First-principles data

formula & space group & system & method & remark & result & expt. \\
\hline
monoclinic Sn₂(BF₄)F₃ & P2₁/c, No. 14 & - & r²SCAN+rVV10 & - & volumetric mass density 4.30 g cm⁻³; energy relative to the most stable decomposition products 8 meV atom⁻¹; atomization energy per atom 4.67 eV per atom & - \\
rhombohedral La₇Y₂₄VO₄₈ & R3̄, No. 148 & - & HSE06 & the magnetic order is undecided & maximum local magnetic moment 1.63 Bohr magnetons; volume magnetization μ_0M 0.02 T & - \\
HgO2 & Pbca & - & HSE06 & - & mean atomic volume 15.9 Å³/atom & volume 14.62 Å³/atom (diffraction) \\
monoclinic Ni₄B₃ & C2/c, No. 15 & (110)-oriented surface, no spin & RPBE & - & surface formation energy 1.77 J/m2 & - \\
Sr4Sn11IrO16 & P1 & - & r²SCAN & - & rigidity modulus 20 GPa; elastic modulus (E) 52 GPa & - \\
tetragonal Nb₅V₂ & I4/mmm, No. 139 & (103)-oriented surface & r²SCAN & - & vacuum work function 4.00 eV & - \\
rhombohedral CaMg₁₅Sn₁₆O₄₈ & R3, No. 146 & - & r²SCANh & - & magnetic moment per atom 0.00 μB/atom & - \\
tetragonal La₄Bi₂O & I4/mmm, No. 139 & (001)-oriented surface & r²SCAN & - & E_ad (intact NH₃, r2SCAN) -0.85 eV & - \\
orthorhombic Nd₂CoC & Immm, No. 71 & - & r²SCAN & 4f moments left out & maximum local magnetic moment 1.09 Bohr magnetons; volume magnetization μ_0M 0.00 T; magnitude of the spin polarisation P at the Fermi energy 0.00 %; magnetic energy difference ΔE = E_other − E_FM (lowest-energy other order) -47 meV per magnetic atom & - \\
monoclinic Co₅Ir₃ & C2/c, No. 15 & neutral Ir-site vacancy & r²SCAN & - & net moment change per monovacancy (ΔM_vac) 1.36 Bohr magnetons & - \\
tetragonal AgAl₃P₂Te₂ & P4̄m2, No. 115 & - & r²SCAN+rVV10 & - & formation energy -0.51 eV per atom & - \\
rhombohedral Ho₂SeI₂ & R3̄m, No. 166 & - & r²SCAN+D4 & - & mean atomic volume 31.0 Å³/atom & - \\
N2S3O5 & P21/c & interstitial H & the study of a defect in DD-RSH-CAM (in r²SCAN+rVV10's lattice) & - & E_f(H_i⁺) at the VBM (DD-RSH-CAM, relative to H₂ gas) -3.31 eV & - \\
La2CuTe4 & P21 & - & r²SCAN+rVV10 & - & mean atomic volume 30.2 Å³/atom & - \\
tetragonal Be₂PbGeP₄ & I4̄, No. 82 & - & DD-RSH-CAM with spin-orbit coupling & - & calculated lowest direct band-to-band transition energy minus band gap in DD-RSH-CAM 0.53 eV & - \\
zinc-blende ZnS & F-43m & - & HSE06 & - & calculated bandgap energy 3.28 eV & band gap 3.6 eV (β, 0 K) \\
tetragonal Ga₄SnSb₂Te & I4̄, No. 82 & carriers: holes & HSE06 & - & HSE06 hole effective mass along the lightest direction 0.19 m₀; m_h* in the heaviest direction (HSE06) 0.37 m₀; assured DOS mass m_d* for holes from HSE06 0.18 m₀; p-type Fermi surface complexity factor calculated with the HSE06 hybrid functional 0.7; assured HSE06 complexity factor for holes 0.7; minimum vertical separation between the two highest valence bands near the VBM (HSE06) 0.11 eV & - \\
rhombohedral Cu₄GaP₁₀ & R3m, No. 160 & - & r²SCAN & - & magnetic moment per atom 0.00 μB/atom & - \\
BiSc(BO3)2 & R-3 & - & r²SCAN & - & bulk modulus B_0 151 GPa & - \\
monoclinic Ca₁₅Bi₃₂ZnO₆₄ & C2/m, No. 12 & - & r²SCAN & - & volumetric mass density 7.24 g cm⁻³; energy relative to the most stable decomposition products 31 meV atom⁻¹; atomization energy per atom 4.38 eV per atom & - \\
orthorhombic Y₂Au & Pnma, No. 62 & (010)-oriented surface & r²SCAN & - & E_ad (intact CH₄, r2SCAN) -0.16 eV & - \\
RbEuAsSe3 & P21/c & (100) surface & r²SCAN+rVV10 & - & surface formation energy 0.29 J/m2 & - \\
SrAg2Au & I4/mmm & - & PBEsol & - & magnetic moment per atom 0.00 μB/atom & - \\
tetragonal NbRu₂Zn & P4/mmm, No. 123 & (110)-oriented surface & RPBE & - & E_ads(H) from RPBE -0.73 eV & - \\
Mn2FeTaO6 & R3 & - & the RPA on the spins' coupling (on r²SCAN+U's orbitals) & - & RPA energy gain of ferromagnetic over antiparallel alignment -105 meV per magnetic atom & - \\
YTa44B90 & C2/m & - & r²SCAN & - & volumetric mass density 12.12 g cm⁻³; energy relative to the most stable decomposition products 66 meV atom⁻¹; atomization energy per atom 7.43 eV per atom; N(E_F) 0.29 per eV per atom & - \\
ilmenite-type CuVO3 & R-3 & Zr on V's site & the study of a defect (r²SCAN, against HSE06's band edges) & - & formation energy of the defect with the Fermi level at mid-gap, under growth conditions that favour it 1.58 eV & - \\
rhombohedral BiSbTe₂S & R3m, No. 160 & - & optB86b-vdW & - & formation energy -0.24 eV per atom & - \\
KTiTaO5 & Pnma & - & HSEsol & - & calculated bandgap energy 4.83 eV & - \\
monoclinic magnesium metaniobate & P2₁/c, No. 14 & (110)-oriented surface, on: anion & r²SCAN & - & H adsorption energy at an anion site 0.35 eV & - \\
triclinic CaGe₂O₅ & - & element: Ca, temperature: 1000, vacancies: 2 & PET-MAD, by classical dynamics & an upper limit & log10 of the Ca tracer diffusion coefficient (or its upper bound) at 1000 K with 2% Ca vacancies, from MD with a universal interatomic potential -7.44 cm²/s; log10 partial ionic conductivity of calcium at 1000 K with 2% of Ca sites unoccupied (MD with a universal ML force field, value or upper bound) -2.55 S/cm & - \\
Ti3Cu2 & I4/mmm & - & r²SCAN & - & rigidity modulus 55 GPa; elastic modulus (E) 144 GPa & - \\